Within BEEF-vdW, WHfTe4 (Cm) is found to have an average volume per atom of 28.4 A^3/atom.
Pd2Ag5 (C2/m) was studied in DFT (r2SCAN), where its average volume per atom equals 16.5 A^3/atom.
CaCo2P2 (P4/nmm) was studied in SevenNet-l3i5 (machine-learned potential), where its average volume per atom equals 13.8 A^3/atom.
TaVSi2As2 (P4mm) was studied in DFT (PBEsol), where its average volume per atom equals 14.9 A^3/atom.
Within DFT (PBEsol), Ba2O (P4/nmm) is found to have an average volume per atom of 39.4 A^3/atom.
Within SevenNet-0 (machine-learned potential), HfNb2Ir9 (P-3m1) is found to have an average volume per atom of 15.3 A^3/atom.
Within MACE-MPA-0 (machine-learned potential), NiSi2P3 (Imm2) is found to have an average volume per atom of 17.2 A^3/atom.
Ga5Al7 (C2/m) was studied in DFT (r2SCAN), where its average volume per atom equals 16.5 A^3/atom.
Within vdW-DF2, SrMgAl3Si (P3m1) is found to have an average volume per atom of 22.8 A^3/atom.
BaSrCuSb (F-43m) was studied in vdW-DF2, where its average volume per atom equals 35.5 A^3/atom.
Within MACE-MPA-0 (machine-learned potential), NiAl4 (I4/mmm) is found to have an average volume per atom of 14.7 A^3/atom.
Ti3C2O (C2/m) was studied in DFT (PBEsol), where its average volume per atom equals 9.8 A^3/atom.
Pd5PtGe3 (Amm2) was studied in DFT (r2SCAN), where its average volume per atom equals 15.2 A^3/atom.
Within DFT (PBEsol), YLF (LiYF4) is found to have an average volume per atom of 11.8 A^3/atom. Experimentally, it has a volume of 11.93 Å³/atom (diffraction).
Within DFT (PBEsol), PbSnS2 (P4/mmm) is found to have an average volume per atom of 24.8 A^3/atom.
Cs3Cl2Br (P-3m1) was studied in PET-OMat-S+D3(BJ) (machine-learned potential), where its average volume per atom equals 44.3 A^3/atom.